Calculated properties

- NbV (Cmmm), (010) surface, 4.6 Å film: GGA-PBE near-Fermi-level density of states (DOS, window half-width ≈ 0.2 eV) 1.520 states/eV per atom
- brookite TiO2 (Pbca), Zr substituting for Ti, 1 in 16: r²SCAN (remark: doubtful: it includes the strain energy of another functional's geometry) substitution energy E_sub -0.82 eV
- tungsten difluoride dioxide (WO2F2), neutral O vacancy defect (Vac_{O}) in a sheet, 20-atom cell, from the pure elements: GGA-PBEsol ΔEf 4.26 eV
- Cs2Pb2Br5Cl (I4/mmm): HSE06@PBE calculated band-gap energy 2.19 eV
- Ba2IrO4 (I4/mmm), neutral O vacancy defect (Vac_{O}) (next to 2 Ir), 35-atom cell, from the pure elements: GGA-PBE (remark: doubtful: it includes the strain energy of another functional's geometry) ΔEf 2.99 eV
- NiPS3 (C2/m), sheet, 1 layer: PBE+D3(BJ) (remark: not the ground state) average nearest-neighbor distance 2.129 angstrom, distance between the outermost atomic planes 3.050 angstrom, lattice parameter along the a axis 5.773 angstrom
- LiZnPSe4 (I-4): r²SCAN hole conductivity effective mass (directional harmonic mean) 0.752 m₀
- Ga3PAsSb (P3m1), (11-20) slab, 4.1 Å film: GGA-PBEsol surface energy per unit area 0.49 J m⁻²
- Ta2TiC3 (P-3m1), (10-10) slab, 5.4 Å film: GGA-PBEsol average nearest-neighbor distance 2.018 angstrom, film thickness measured between the outermost atomic centers 4.192 angstrom, minimum nearest-neighbour distance 1.998 angstrom
- Sc2GaN3 (P-3m1), Cd replacing Ga (Cd_{Ga}), 1 in 4: PBE+D2 (remark: doubtful: it includes the strain energy of another functional's geometry) substitution energy E_sub 2.80 eV
- Ga3TeSe2, nanosheet: TPSS calculated band-gap energy 1.77 eV
- Ti2SiGe3 (C2), (100) slab, 6.4 Å film: GGA-PBEsol average nearest-neighbor distance 2.564 angstrom, film thickness measured between the outermost atomic centers 4.563 angstrom, minimum nearest-neighbour distance 2.509 angstrom
- In3Al3AsSb5 (Pmm2), neutral antisite Sb on the In sublattice (Sb_{In}) (site 3 of 3), 24-atom cell, from the pure elements: GGA-PBEsol ΔEf 1.49 eV
- SnCuPF (P4/mmm), neutral Cu vacancy defect (Vac_{Cu}), 32-atom cell, from the pure elements: r²SCAN (remark: doubtful: it includes the strain energy of another functional's geometry) ΔEf -0.12 eV
- TeMoO6 (P4mm): GGA-PBE atomic volume 14.0 Å3/atom
- CrMnAlSb (P21): PET-OMat-S (machine-learned potential) K0 115 GPa
- NbSTe (R3m), sheet, 1 layer: vdW-DF-C09 (remark: doubtful: it includes the strain energy of another functional's geometry) formation energy -0.71 eV/atom
- MnFeNi2 (I-4m2), (100) slab, 7.1 Å film: GGA-PBE surface energy per unit area 2.07 J m⁻²
- 1T-HfSe2 (P-3m1), sheet, 1 layer: LDA calculated band-gap energy 0.47 eV [measured: HfSe2 (P-3m1): band gap = 1.13 eV (n-type)]
- CoNi3Si8 (Cmmm): GGA-PBEsol lattice parameter along the a axis 7.576 angstrom, b-axis lattice constant 10.70 angstrom, unit cell dimension c 3.787 angstrom
- Al (Fm-3m), (111) surface, 13.8 Å film: LDA near-Fermi-level density of states (DOS, window half-width ≈ 0.2 eV) 0.440 states/eV per atom
- ZrSn2S6 (C2/m), nanosheet, 1 layer: rev-vdW-DF2 ionization potential 6.78 eV
- Zr6C5N (P-3m1), neutral Zr vacancy (site 1 of 3), 36-atom cell: LAK near-Fermi-level density of states (DOS, window half-width ≈ 0.4 eV) 0.175 states/eV per atom
- H2Al2S3O, nanosheet: r2SCAN+D3(BJ)-ATM mean 2D Young's modulus 62.95 N/m
- Cd4ZnS3Se2 (Cm), As replacing S (As_{S}) (site 1 of 3), 1 in 9: rSCAN (remark: doubtful: it includes the strain energy of another functional's geometry) substitution energy E_sub 2.52 eV
- Cd3Zn3TeS2Se3 (P31m), (10-10) slab, 12.6 Å film: LDA (remark: doubtful: it includes the strain energy of another functional's geometry) surface energy per unit area 0.47 J m⁻²
- Co2FeAl (P4/mmm): GGA-PBEsol Fermi velocity averaged over the Fermi surface 5.096 10⁵ m/s, maximum site-projected spin moment 2.861 μ_B [measured: CoFe0.5Al0.5 (Pm-3m): ordered moment = 2.68 μB (film, 10 nm, for Fe, 300 K, XMCD sum rules)]
- Ni2GeSi (P2_1): r²SCAN formation energy -0.20 eV/atom
- CeAgSb2 (P4/nmm): GGA-PBEsol (remark: doubtful) near-Fermi-level density of states (DOS, window half-width ≈ 0.2 eV) 1.348 states/eV per atom, spin polarization near the Fermi level 78.04 %
- LuScO3 (P3m1), Pb substituting for Sc, 1 in 6: LDA calculated widest gap in the density of states around EF 2.286 eV, calculated energy of the lowest unoccupied state relative to the highest occupied state 0.000 eV
- In5GaPSb5 (Cm): WC atomic volume 32.4 Å3/atom
- tetradymite-type Sb2SeTe2, nanosheet, 2 layers: r2SCAN+D3(BJ) ionization potential 4.80 eV